Formula	Symmetry	Case	Theory	Result	measured
Hg7ZnTe8	Amm2	-	DFT-r2SCAN	lattice parameter along the a axis 4.602 Å; b-axis length 18.41 Å; c-axis length 13.05 Å	-
sodium hydrogen difluoride	Pnnm	mercury substituting for sodium (Hg_Na), sublattice concentration 1/8	DFT-r2SCAN	lattice parameter along the a axis 4.729 Å; b-axis length 5.582 Å; c-axis length 3.426 Å; average distance from the impurity site to the 6 nearest atoms 2.607 Å; change in average atomic volume 5.420 %	-
Rh3Bi2Se2	C2/m	-	DFT-r2SCAN	lattice parameter along the a axis 11.47 Å; b-axis length 8.412 Å; c-axis length 8.354 Å; β angle of the conventional unit cell 132.6 °	a = 11.413, b = 8.368 Å (295 K, synchrotron powder X-ray diffraction, on the paper's own axes)
molybdenum dioxide	R3m	phosphorus substituting for oxygen (P_O) (site 1 of 2), sublattice concentration 1/24	r2SCAN+D3(BJ)	lattice parameter along the a axis 2.830 Å; c-axis length 15.27 Å; average distance from the impurity site to the 3 nearest atoms 2.366 Å; change in average atomic volume 4.709 %	-
Ni2As	Fm-3m	gallium substituting for arsenic (Ga_As), Ga doping level: 25%	DFT-r2SCAN	lattice parameter along the a axis 5.416 Å; average distance from the impurity site to the 8 nearest atoms 2.368 Å; change in average atomic volume -0.242 %	-
AlB2P3	Pmm2	-	DFT-r2SCAN	lattice parameter along the a axis 3.392 Å; b-axis length 10.33 Å; c-axis length 4.949 Å	-
B2 BeCu	-	iron substituting for beryllium (Fe_Be), sublattice concentration 1/16	DFT-r2SCAN	lattice parameter along the a axis 2.691 Å; average distance from the impurity site to the 8 nearest atoms 2.401 Å; change in average atomic volume 1.976 %	-
TiAl3-type Pd3In	I4/mmm	rhenium substituting for indium (Re_In), sublattice concentration 1/8	DFT-r2SCAN	lattice parameter along the a axis 4.056 Å; c-axis length 7.679 Å; average distance from the impurity site to the 12 nearest atoms 2.750 Å; change in average atomic volume -1.139 %	-
LaZr4Se8	R-3m	hafnium substituting for zirconium (Hf_Zr) (site 2 of 2), sublattice concentration 1/16	DFT-r2SCAN	lattice parameter along the a axis 7.588 Å; c-axis length 21.28 Å; average distance from the impurity site to the 6 nearest atoms 2.684 Å; change in average atomic volume 0.052 %	-
Ni7Sn8	P2/m	-	DFT-r2SCAN	lattice parameter along the a axis 5.177 Å; b-axis length 4.069 Å; c-axis length 12.34 Å	-
CuCoAl	P-62m	-	DFT-r2SCAN	lattice parameter along the a axis 6.947 Å; c-axis length 2.586 Å; D_calc 6.889 g/cm³; average nearest-neighbor distance 2.474 Å; avg. distance from Cu to its 13 NNs 2.617 Å	-
tantalum disulfide	R-3m	-	r2SCAN+D3(BJ)	lattice parameter along the a axis 3.360 Å; c-axis length 18.21 Å; D_calc 6.857 g/cm³; average nearest-neighbor distance 2.464 Å; avg. distance from S to its 3 NNs 2.464 Å	TaS2 (hexagonal): density 6.86 g/cm³ (298 K)
In7P4As3	Cm	-	DFT-r2SCAN	lattice parameter along the a axis 18.47 Å; b-axis length 4.237 Å; c-axis length 10.38 Å; β angle of the conventional unit cell 112.0 °	-
CdHg2Se2Te	Cmc21	-	DFT-r2SCAN	lattice parameter along the a axis 13.34 Å; b-axis length 7.710 Å; c-axis length 7.302 Å; D_calc 7.068 g/cm³; average nearest-neighbor distance 2.693 Å; minimum distance between any two atoms 2.653 Å	-
ZrTiSe2Te2	Pm	-	r2SCAN+D3(BJ)	lattice parameter along the a axis 9.208 Å; b-axis length 3.748 Å; c-axis length 9.217 Å; D_calc 5.765 g/cm³; average nearest-neighbor distance 2.659 Å; β angle of the conventional unit cell 90.59 °	-
ordered Mg2Si0.25Ge0.75	Pm-3m	antimony substituting for germanium (Sb_Ge), sublattice concentration 1/6	DFT-r2SCAN	lattice parameter along the a axis 6.395 Å; average distance from the impurity site to the 8 nearest atoms 2.912 Å; change in average atomic volume 2.290 %	-
CoCu	R-3m	-	DFT-r2SCAN	lattice parameter along the a axis 2.490 Å; c-axis length 24.75 Å; D_calc 9.178 g/cm³; average nearest-neighbor distance 2.453 Å; minimum distance between any two atoms 2.416 Å	-
InGa3As3Sb	R3m	Cd substituting for Ga (site 1 of 3), 1 in 12	DFT-r2SCAN	lattice parameter along the a axis 4.147 Å; c-axis length 41.66 Å; average distance from the impurity site to the 4 nearest atoms 2.629 Å; change in average atomic volume 0.635 %	-
copper iron selenide	P-42m	platinum substituting for copper (Pt_Cu) (6-fold site), sublattice concentration 1/8	DFT-r2SCAN	lattice parameter along the a axis 5.527 Å; c-axis length 5.442 Å; average distance from the impurity site to the 6 nearest atoms 2.576 Å; change in average atomic volume -0.231 %	-
V2PdCu	P4/mmm	zinc substituting for copper (Zn_Cu), sublattice concentration 1/8	DFT-r2SCAN	lattice parameter along the a axis 3.631 Å; c-axis length 3.990 Å; average distance from the impurity site to the 12 nearest atoms 2.673 Å; change in average atomic volume 0.469 %	-
YLu2TaO7	Cmcm	-	DFT-r2SCAN	lattice parameter along the a axis 7.335 Å; b-axis length 10.34 Å; c-axis length 7.398 Å	-
MgCdZnTe3	Imm2	selenium substituting for tellurium (Se_Te) (next to 2 Mg and 2 Zn), sublattice concentration 1/15	DFT-r2SCAN	lattice parameter along the a axis 4.473 Å; b-axis length 4.474 Å; c-axis length 19.16 Å; average distance from the impurity site to the 4 nearest atoms 2.568 Å; change in average atomic volume -1.527 %	-
A15 Mo3Al	Pm-3n	Si substituting for Al, 1 in 8	DFT-r2SCAN	lattice parameter along the a axis 4.939 Å; average distance from the impurity site to the 12 nearest atoms 2.743 Å; change in average atomic volume -0.442 %	-
Zn2Sn2P3As	C2	-	DFT-r2SCAN	lattice parameter along the a axis 12.78 Å; b-axis length 5.697 Å; c-axis length 5.708 Å; β angle of the conventional unit cell 116.5 °	-